| Crystal | Symmetry | System | Method | Calculated lowest direct band-gap energy E_dir [eV] | measured |
|---|---|---|---|---|---|
| germanium ditelluride | I-42d | - | HSE06 | 0.820 | - |
| (100) ordered Rb0.5Li0.5Cl surface | Cmcm | thickness t = 10.2 Å | HSEsol | 5.868 | - |
| Cu2ZnSiO4 | C2/m | - | SCAN+rVV10 | 1.809 | - |
| (001) SrAg2Te2 surface | C2/c | thickness t = 10.1 Å | LDA | 1.497 | - |
| (100) RbSrCl2Br surface | P4/mbm | thickness t = 11.4 Å | HSE06 | 5.613 | - |
| ordered CdS0.5Te0.5 | Pmc21 | - | HISS+SOC | 1.729 | - |
| Sc2CrH6 | Fm-3m | (111) surface, 15.0 Å film | HISS | 1.891 | - |
| Bi2Se2Te | R3m | nanosheet, 2 layers thick | HSE06+D3 | 0.887 | bulk Bi2Se2Te (alloy, R-3m): band gap 0.25 eV (ARPES at 10-80 K) |
| (110) In3P2Sb surface | Cmc21 | thickness t = 4.2 Å | PBEsol | 1.888 | - |
| Pb3Sn2Se4Te | R3m | (11-20) surface, 8.6 Å film | r2SCAN | 1.156 | - |
| fergusonite LuNbO4 | C2/c | (010) surface, 5.4 Å film | HSE06 | 5.644 | - |
| LiCl | - | (110) film, about 12 Å thick, with Ag for the outermost Li | HSE06 | 3.491 | - |